Computed values

With PW91, we obtain for the (100) surface of Li2FeNiO4 in I-4m2 (3.9 Å film) a magnetic moment of 0.64 μB per atom.
Calculations on the neutral Si vacancy (V_Si) (next to 4 Ir, 2 Si and 3 Ti) in TiIrSi2 (titanium iridium silicide) in Pmc2_1, no. 26 (32-atom supercell, elemental reference states) with DFT-PBEsol yield a formation energy of 0.69 eV.
Calculations on a 2D sheet of ordered AsSbSe1.5Te1.5 in Cm, no. 8 (1 monolayer) with DFT (LDA) yield a formation energy of 0.07 eV per atom.
With HSE06@PBE, we obtain for a (11-20)-oriented surface of ordered Mg0.5Cd0.5Te in P3m1, no. 156 (6.9 Å thick film) an ionization energy of 6.07 eV.
With vdW-DF, we obtain for a (110)-oriented surface of Lu-Re-Ni-Al compound LuReNiAl in F-43m, no. 216 (8.9 Å thick film) a work function of 2.84 eV.
Calculations on the (11-20) surface of CdSnTe2 in R-3m (4.4 Å film) with PET-OMAD-S (machine-learned potential) yield a surface energy of 0.19 J/m².
Calculations on a neutral N vacancy (site 1 of 6) in AlB5N6 in Cm (36-atom cell, from the pure elements) with rVV10 yield a formation energy of 6.71 eV.
Calculations on the (010) surface of TiMoP2 in Imm2 (8.2 Å film) with DFT (r2SCAN) yield a density of states within about 0.2 eV of the Fermi level of 0.593 states/eV per atom.
Calculations on In2AlAs2Sb in P3m1, no. 156 with DFT-PBEsol (remark: doubtful) yield a shear modulus (Hill average) of 21.93 GPa, a Young's modulus (Hill average) of 57.91 GPa, an elastic constant C11 of 83.28 GPa, an elastic constant C12 of 44.35 GPa, an elastic constant C13 of 31.05 GPa and an elastic constant C33 of 104.1 GPa.
Calculations on a (100)-oriented surface of cassiterite (SnO2) (12.0 Å thick film) with PW91 yield a surface energy of 1.09 J/m².
With PBE0@PBE, we obtain for a 2D sheet of GaS (gallium sulfide) in R3m, no. 160 (2L) a calculated band gap of 3.49 eV. As measured, GaS (3-layer polytype, R3m) has a band gap of 2.53 eV (nanostructure, optical).
With DFT-PBEsol, we obtain for the (001) surface of Fe4Ni in I4/mmm (21.3 Å film) a density of states within about 0.2 eV of the Fermi level of 1.004 states/eV per atom, a spin polarisation near the Fermi level of -64.66 % and a largest spin moment on one atom of 2.881 μB.
With DFT-PBE, we obtain for a (100)-oriented surface of NbMnGe4 (niobium manganese germanide) in C2/m, no. 12 (12.6 Å thick film) a mean distance to the nearest neighbour of 2.642 Å, a distance between the film's outermost nuclei of 11.09 Å and a shortest distance between two atoms of 2.554 Å.
With WC, we obtain for Bi substituting for Ge (site 1 of 2) in SnGe2SiO8 in Cmm2 (1 in 4) (remark: doubtful: it includes the strain energy of another functional's geometry) a substitution energy of 3.88 eV.
With DFT-PBEsol, we obtain for HfZr2CN2 in Imm2, no. 44 a formation energy of -1.68 eV per atom.
With DFT-PBE, we obtain for a substitutional Zr impurity at the Hf site (Zr_Hf) in ordered Hf0.25Ti0.75Si in Pm, no. 6 (1 out of 4) a lattice constant a of 5.085 Å, a lattice constant b of 3.679 Å, a lattice constant c of 6.652 Å, a mean distance from the doped site to its 7 nearest neighbours of 2.714 Å and a change in volume per atom of 0.252 %.
Calculations on a (100)-oriented surface of Sc5AlN6 (scandium aluminum nitride) in C2/m, no. 12 (13.4 Å thick film) with PET-MAD-S 1.6+D3(BJ) (machine-learned potential) yield a surface energy of 1.67 J/m².
With DFT-PBEsol, we obtain for a neutral N vacancy (next to 3 Ge and 1 Si) in ZrGe3Si2N8 in R-3m (28-atom cell, from the pure elements) a formation energy of 2.95 eV.
With DFT-PBEsol, we obtain for a (110)-oriented surface of SrPdPtAs2 (strontium palladium platinum arsenide) in P4/nmm, no. 129 (4.4 Å thick film) a work function of 3.82 eV.
With LAK, we obtain for a substitutional F impurity at the O site (F_O) (next to 1 Nb and 2 V) in VNbO4 (vanadium niobium oxide) in Imm2, no. 44 (dopant: F, 25%) a net spin moment of the cell of 3 μB and a largest spin moment on one atom of 2.362 μB.
Calculations on Bi substituting for Se in Mg2HgS2Se in P3m1 (1 in 4) with RPBE (remark: doubtful: the moment doesn't fit the electron count, so bands are partly filled on this k-mesh) yield a net spin moment of the cell of 0.555 μB and a largest spin moment on one atom of 0.223 μB.
With DFT-PBEsol, we obtain for a neutral Se antisite on the Pt site (Se_Pt) in ZrPtSe3Te in P3m1, no. 156 (24-atom supercell, elemental reference states) (remark: doubtful: it includes the strain energy of another functional's geometry) a formation energy of 1.47 eV.
Calculations on a substitutional Mo impurity at the W site (Mo_W) in D019 WCo3 (1 out of 6) with DFT-PBE yield a lattice constant a of 5.105 Å, a lattice constant c of 4.092 Å, a mean distance from the doped site to its 12 nearest neighbours of 2.547 Å and a change in volume per atom of -0.103 %.
With DFT-PBE, we obtain for Nb2TiMoS8 (niobium titanium molybdenum sulfide) in Pm, no. 6 a formation energy of -0.89 eV per atom.